| formula | space group | case | theory | remark | result | experiment |
|---|---|---|---|---|---|---|
| TlCuGeS4 | I-4, no. 82 | fixed CuInGeS4 cell | r²SCAN | doubtful | average high-frequency dielectric constant 8.980; static refractive index n(0) averaged over directions 2.997 | - |
| Cd4Mg2S3Se3 | P3m1, no. 156 | +1% (0001) biaxial strain | r2SCAN+D3(BJ)-ATM | - | average high-frequency dielectric constant 5.182; static refractive index n(0) averaged over directions 2.276 | - |
| AgZn2InS4 | I-42m | - | GGA-PBEsol | doubtful | average high-frequency dielectric constant 7.111; direction-averaged lattice contribution to the thermal conductivity at 300 K 4.979 W m⁻¹ K⁻¹; κL (⊥ c, 300 K) 5.038 W m⁻¹ K⁻¹; lattice thermal conductivity in the c direction at 300 K 4.862 W m⁻¹ K⁻¹; mean κ_lat of the monoisotopic crystal at T = 300 K 5.050 W m⁻¹ K⁻¹; static refractive index n(0) averaged over directions 2.667 | - |
| Na2CaGeCl6 | R3 | - | DFT-LDA | - | average high-frequency dielectric constant 3.350; static refractive index n(0) averaged over directions 1.830; Δn (ne − no) 0.008 | - |
| ScAg2NaCl6 | R-3, no. 148 | -2% [1-100] uniaxial strain | r2SCAN+D3(BJ) | - | average high-frequency dielectric constant 3.459; static refractive index n(0) averaged over directions 1.860 | - |
| In2RbCsI4 | C2, no. 5 | - | GGA-PBEsol | - | average high-frequency dielectric constant 4.496; static refractive index n(0) averaged over directions 2.120 | - |
| α-zinc diphosphide | P4_32_12, no. 96 | +3% (001) biaxial strain | r2SCAN+D3(BJ) | - | average high-frequency dielectric constant 9.062; static refractive index n(0) averaged over directions 3.010 | unstrained ZnP2 (P41212): refractive index = 3.115 (single crystal, at 632.8 nm, along c, 293 K) |
| AlGaS2Te | Cc | - | GGA-PBEsol | - | average high-frequency dielectric constant 6.439; static refractive index n(0) averaged over directions 2.538 | - |
| spinel CdAl2O4 | Fd-3m | - | DFT-LDA | - | average high-frequency dielectric constant 3.718; static refractive index n(0) averaged over directions 1.928; Δn (ne − no) 0.000 | - |
| Mg3HgTe4 | Amm2, no. 38 | - | DFT-LDA | doubtful | average high-frequency dielectric constant 7.410; static refractive index n(0) averaged over directions 2.722 | - |
| CsSnCl3 | Pnma | - | r²SCAN | - | average high-frequency dielectric constant 3.396; static refractive index n(0) averaged over directions 1.843 | - |
| lanthanum oxide | Pbcn, no. 60 | - | r²SCAN | - | average high-frequency dielectric constant 4.289; static refractive index n(0) averaged over directions 2.071 | La2O3 (P-3m1): electronic permittivity = 4 (from refractive index squared); La2O3 (phase not stated): refractive index = 1.88 (at 525 nm, approximate, for 500-550 nm) |
| MgSrAsBr | P4/nmm, no. 129 | fixed BaMgAsBr cell | DFT-LDA | doubtful | average high-frequency dielectric constant 7.844; static refractive index n(0) averaged over directions 2.801 | - |
| TlCdBiCl6 | P312 | - | AM05 | - | average high-frequency dielectric constant 3.606; static refractive index n(0) averaged over directions 1.899; Δn (ne − no) -0.092 | - |
| Sr4As2ClBr | P2/m, no. 10 | - | EV93 | - | average high-frequency dielectric constant 5.116; static refractive index n(0) averaged over directions 2.262 | - |
| NiPtTi2Ge2 | R3m, no. 160 | +2% uniaxial deformation along [0001], cell otherwise fixed | r²SCAN | doubtful | average high-frequency dielectric constant 19.55; static refractive index n(0) averaged over directions 4.422 | - |